Zn2In3, (100) film, about 11 Å thick, with Ga for the outermost In by LDA (remark: doubtful) => density of states N(E) averaged over approximately EF ± 0.2 eV 0.464 states/eV per atom
Bi2Cs5Cu [R-3m], (11-20) slab, slab thickness = 12.9 Å by HISS+SOC => theoretical Eg 0.3 eV
MoO6TeZn [P21212], tungsten-for-molybdenum substitution (WMo), 1-in-4 replacement by r2SCAN+D3(BJ) => a-axis length 5.022 Å, lattice parameter b 5.245 Å, c-axis lattice parameter 8.827 Å, ⟨dNN⟩ (dopant site, 4-fold coordination) 1.792 Å, relative change in volume per atom -0.056 %
Ca2Pt2Sn [C2/m], indium-for-tin substitution (InSn), 1-in-6 replacement by rMS-RPBEl (remark: doubtful: it includes the strain energy of another functional's geometry) => ΔE_sub 0.4 eV
NbW2MoB4 [Amm2], Ga substituting for B (site 1 of 3), 1 in 12 by r2SCAN (remark: doubtful: two programs disagree under PBEsol) => ⟨dNN⟩ (dopant site, 2-fold coordination) 2.097 Å
CaNi4Ga8 [C2/m], Pt substituting for Ni, 1 in 8 by HISS => density of states N(E) averaged over approximately EF ± 0.4 eV 0.241 states/eV per atom
rocksaline MgMoN2, manganese-for-magnesium substitution (MnMg), 25% Mn doping by r2SCAN-L => total magnetic moment per cell 5 μ_B, maximum site-projected spin moment 4.273 μ_B
Au4Bi3Sn2 [C2/m], (010) slab, slab thickness = 8.4 Å by r2SCAN => work function φ 4.4 eV
FeScSi2Zr [C2/m] by MACE-MPA-0 (machine-learned potential) => volume 16 Å3/atom
CoGe2Zr2 [C2/m] by r2SCAN => a-axis length 9.881 Å, lattice parameter b 3.961 Å, c-axis lattice parameter 9.654 Å, conventional-cell β 117.4 degrees
O6TiV3 [R3m], neutral interstitial carbon atom (C_i), 30-atom host supercell by r2SCAN (remark: doubtful) => maximum site-projected spin moment 1.601 μ_B
Sc2Ru3Al [Cmmm], (100) surface, 10.8 Å film by HSE06 (remark: doubtful: it includes the strain energy of another functional's geometry) => γ_surf 2.1 J/m2
AuPSr [P-6m2], (11-20) slab, slab thickness = 4.3 Å by PBEsol => ionization potential 3.4 eV
TiZn3, (0001) film, about 8 Å thick, with Cd for the outermost Zn by PBEsol => theoretical Eg 0.0 eV
SbSc2 [P4/nmm], (101) slab, slab thickness = 7.3 Å by HISS+SOC (remark: doubtful) => theoretical direct gap Eg,dir 0.333 eV
ordered Sb2S0.5Te2.5 [C2/m] by rVV10 => frequency of the lowest Γ-point optical mode (negative values denote imaginary frequencies) 14.76 1/cm
L12 FeNi3, (311) slab, slab thickness = 6.3 Å by HSE06 (remark: doubtful: the run may have ended in a false, metastable or unconverged electronic or spin state) => work function φ 4.1 eV
ordered PbS0.75Se0.25 [R-3m], tin-for-lead substitution (SnPb) (next to 6 S), 1-in-16 replacement by r2SCAN (remark: doubtful: the cells may differ in a second way, such as a distortion that only some of them made, so their differences needn't come from the stated change) => a-axis length 4.259 Å, c-axis lattice parameter 41.76 Å, ⟨dNN⟩ (dopant site, 6-fold coordination) 2.960 Å, relative change in volume per atom -0.003 %
Pd3Pt12V [P4/mmm], iron-for-platinum substitution (Fe_Pt) (site 2 of 5), 8.33% Fe doping by HSE06 => density of states N(E) averaged over approximately EF ± 0.4 eV 0.521 states/eV per atom, electron spin polarization in an energy window around EF -15.95 %, total magnetic moment per cell 10.71 μ_B, maximum site-projected spin moment 3.813 μ_B
O3Pb2 [P21/c] by PBEsol => volume 15 Å3/atom [measured: volume 15.28 Å³/atom (diffraction)]
Ge2Ni2PdSi [P4mm] by r2SCAN+rVV10 => density of states N(E) averaged over approximately EF ± 0.4 eV 0.422 states/eV per atom
AuZr3 [P4/mmm], (110) slab, slab thickness = 9.0 Å by PBEsol => γ_surf 1.8 J/m2
ordered Sr0.5Ca1.5PtCuAl4 [Cm] by PET-OMat-S (machine-learned potential) => B0 59 GPa
hexagonal GaTe [P63/mmc], Ag substituting for Ga, 1 in 16 by sX-LDA => theoretical max. energy gap near EF 0.219 eV [measured: GaTe (P63/mmc): smallest direct gap 1.45 eV (film, optical transmission)]
CoIrScSn [F-43m] by r2SCAN => density of states N(E) averaged over approximately EF ± 0.2 eV 0.308 states/eV per atom, mean Fermi velocity ⟨vF⟩ 5.565 10⁵ m/s, electron spin polarization in an energy window around EF 65.87 %, maximum site-projected spin moment 1.395 μ_B
MgN3Zr2 [Pnma] by HSE06 => density of states N(E) averaged over approximately EF ± 0.4 eV 0.143 states/eV per atom
Mg3La2Zn3 [R3m], neutral Zn vacancy (site 1 of 3), 32-atom cell by HSEsol => density of states N(E) averaged over approximately EF ± 0.4 eV 0.375 states/eV per atom
Br3FrNi [P63/mmc], neutral bromine-site vacancy (VBr), 30-atom host supercell by r2SCAN => average nearest-neighbor outward relaxation at the defect site 0.173 Å, maximum change in position of a host atom 0.195 Å
Zn4AsP7 [P1] by HSE06 => electron band mass 0.46 m_0
TaTi2, thin film exposing the (10-11) face, about 9 Å thick, with zirconium in place of the outermost titanium by N12-SX => work function φ 4.2 eV
CuPt2Si2Sr [P-3m1] by SOGGA => density of states N(E) averaged over approximately EF ± 0.4 eV 0.351 states/eV per atom
Mo3N5Nb2 [P-6m2], neutral molybdenum-site vacancy (VMo) (site 2 of 2), 40-atom host supercell by HISS => density of states N(E) averaged over approximately EF ± 0.4 eV 0.256 states/eV per atom